Calculated properties

Within GFN1-xTB (tight binding), GaAl3P4 [Cc, No. 9] is found to have a volume of 21.7 Å³ per atom.

Within vdW-DF-cx, NaTlGa2Te4 [I422] is found to have a volume of 29.2 Å³ per atom.

Within GGA-PBE, CdAs [Pbca, No. 61] is found to have a volume of 24.7 Å³ per atom.

ScInAlGaO6 [Cm, No. 8] was studied in GGA-PBEsol, where its volume equals 11.8 Å³ per atom.

Within GGA-PBEsol, SnSi3O8 [C2, No. 5] is found to have a volume of 15.6 Å³ per atom.

MgCdZn2O4 [Amm2] was studied in r²SCAN, where its volume equals 13.5 Å³ per atom.

Within GGA-PBE, YPt2Si2 [P4/nmm, No. 129] is found to have a volume of 17.5 Å³ per atom.

YAlIn2N4 [R-3m, No. 166] was studied in GGA-PBEsol, where its volume equals 12.0 Å³ per atom.

Hf6Co3NiSi6 [Cm] was studied in r²SCAN, where its volume equals 15.0 Å³ per atom.

Within GGA-PBEsol, YCo3NiB [P6/mmm, No. 191] is found to have a volume of 11.7 Å³ per atom.

Within PET-MAD-S 1.6 (machine-learned potential), CdO [Fm-3m] is found to have a volume of 13.0 Å³ per atom. When it is measured, the volume is 12.94 Å³/atom (diffraction).

Within GGA-PBEsol, Fe6CoNiB8 [C2, No. 5] is found to have a volume of 7.8 Å³ per atom.